DFT results

AM05 run on SrS₃ (P-42₁m) finished: lowest optical phonon frequency at Γ (imaginary shown as negative) = 93.37 cm⁻¹
PBEsol+DMFT run on CrAg₃Te₄ (P-43m) finished: calculated VBM–CBM gap = 0.00 eV
WC run on NiAs-type AlP (P6₃/mmc), biaxially strained by -1.5% in the (11-20) plane finished: average DOS within approximately ±0.2 eV of the Fermi level = 0.144 states/eV per atom
WC run on rhombohedral AgBiSe₂ (R-3m) (remark: doubtful: the gap is so narrow that the bands may be crossed or inverted) finished: calculated VBM–CBM gap = 0.12 eV; vs experiment: AgBiSe2 (P-3m1): band gap = 0.6 eV (at an unstated temperature)
PET-OMat-S (machine-learned potential) run on MoTlOF2 (Imma), C2/m order (remark: doubtful: it relaxed to a cell whose proportions differ from the given one's by over 8%) finished: volume per atom = 16.0 Å^3/atom
r2SCAN run on PdSiS (Pca2₁) finished: cell parameter a = 5.803 Å, lattice parameter b = 5.931 Å, unit-cell edge length c = 5.735 Å, ρ = 5.605 g/cm³, average nearest-neighbor distance ⟨d_NN⟩ = 2.250 Å
r²SCAN+rVV10 run on Ga₂B₂N₃As (P3m1), external pressure of 4 GPa finished: cell parameter a = 2.612 Å, unit-cell edge length c = 15.65 Å, ρ = 4.989 g/cm³, average nearest-neighbor distance ⟨d_NN⟩ = 1.865 Å, shortest As nearest-neighbour distance = 1.915 Å, first-shell As bond distance (max.) = 1.915 Å
OFR2 run on TaMn₂AlB₄ (Pmmm) (remark: doubtful: it includes the strain energy of another functional's geometry) finished: heat of formation = -0.50 eV/atom
SevenNet-0 (machine-learned potential) run on HfVSi (P4/nmm) finished: stiffness matrix element C44 = 62.01 GPa, Poisson's ratio (Voigt–Reuss–Hill average) = 0.396
PBEsol run on Gd2S3-type Y2O3 (Pnma), +1.6% biaxial strain in the (001) plane (remark: doubtful) finished: directional harmonic mean hole mass ⟨1/m_h*⟩⁻¹ = 1.227 m_0
r2SCAN run on A15 Nb₃Al, -1.5% axial strain in the [001] direction finished: volume per atom = 17.4 Å^3/atom
rev-vdW-DF2 run on N2Te3O2 (C2/c) finished: volume per atom = 17.6 Å^3/atom
r2SCAN run on thortveitite-type Mg₂As₂O₇, +1% axial strain in the [010] direction finished: cell parameter a = 6.513 Å, lattice parameter b = 8.622 Å, unit-cell edge length c = 4.766 Å, ρ = 3.957 g/cm³, average nearest-neighbor distance ⟨d_NN⟩ = 1.754 Å, shortest O nearest-neighbour distance = 1.682 Å; vs experiment: Mg2As2O7 (C2/m): a = 6.567, b = 8.524, c = 4.739 Å (X-ray diffraction, on the paper's own axes); unstrained Mg2As2O7 (thortveitite type, C2/m): density = 4.004 g/cm³ (X-ray density)
HSE06 run on Rb₂MnBr₄ (Fmmm), +2% axial strain in the [001] direction finished: largest local spin magnetic moment μ_spin = 4.508 μ_B
r²SCAN+rVV10 run on WZrSe₃Te (P-3m1), lattice fixed to that of WMoSe₃Te finished: average nearest-neighbor distance ⟨d_NN⟩ = 2.610 Å, ⟨d_NN⟩ (Zr site, 6-fold coordination) = 2.629 Å
r²SCAN0 run on V₂OH₂F₂ (C2/c) finished: net magnetization = 0.57 μB per atom
HSE06 run on ordered Sn₀.₇₅Ge₀.₂₅Te (P2/c), -1.5% axial strain in the [001] direction finished: calculated direct band gap = 0.253 eV, optical transition energy (median) = 1.705 eV
MACE-MPA-0 (machine-learned potential) run on La₄Ge₂SSe (Imma), ordering with Imma symmetry, 46% of pairs unlike finished: total energy with respect to the P2/m-ordered phase = -1.583 meV/atom
PET-OMat-S (machine-learned potential) run on TaNbWMo (P-43m) finished: bulk modulus B_0 = 225 GPa
rMS-RPBEl run on Hg₂Al₃ (P-3m1) finished: volume per atom = 21.0 Å^3/atom
M06-SX run on TiSn2NbSe8 (P3m1) finished: average DOS within approximately ±0.4 eV of the Fermi level = 0.132 states/eV per atom
PET-OMat-S (machine-learned potential) run on D019 WIr₃ (P6₃/mmc), +4.5% shear, axes [11-20] and [1-100] finished: total energy per atom referenced to zero strain = 18.45 meV/atom, shear stress τ = 9.832 GPa
SevenNet-0 (machine-learned potential) run on CaMg₂As₂O₈ (R-3) finished: stiffness matrix element C44 = 26.72 GPa, Poisson's ratio (Voigt–Reuss–Hill average) = 0.288, v_L (polycrystal) = 5.247 km s⁻¹, transverse sound velocity v_t of the polycrystalline aggregate = 2.862 km s⁻¹, Θ_D (elastic) = 413.1 K
GFN1-xTB (tight binding) run on NbMo₂S₃Se₃ (P3m1), +1% axial strain in the [1-100] direction (remark: doubtful: it relaxed to a cell whose proportions differ from the given one's by over 8%) finished: calculated VBM–CBM gap = 0.00 eV
vdW-DF-C09 run on Sn₂AsTeSe₃ (C2) (remark: doubtful: it includes the strain energy of another functional's geometry) finished: heat of formation = -0.23 eV/atom
rVV10 run on VS₃ (P-1) finished: volume per atom = 18.4 Å^3/atom
r2SCAN run on WAs (P6₃/mmc) finished: volume per atom = 15.8 Å^3/atom
EAM (force field) run on NiPt₂Cu₃ (Pmmm) finished: volume per atom = 12.2 Å^3/atom
r2SCAN run on Ti₂GeAs₃ (P-4m2) finished: heat of formation = -0.64 eV/atom
GAM run on Hf₃ScP₂ (P-4m2) finished: heat of formation = -0.58 eV/atom
r2SCAN run on Co₂Rh₃Al₃ (P4/mmm) finished: average DOS within approximately ±0.2 eV of the Fermi level = 0.377 states/eV per atom, spin polarization near the Fermi level = -47.20 %, largest local spin magnetic moment μ_spin = 1.824 μ_B
PBEsol run on Pt5Ni4Co (P4/mmm) finished: net magnetization = 0.59 μB per atom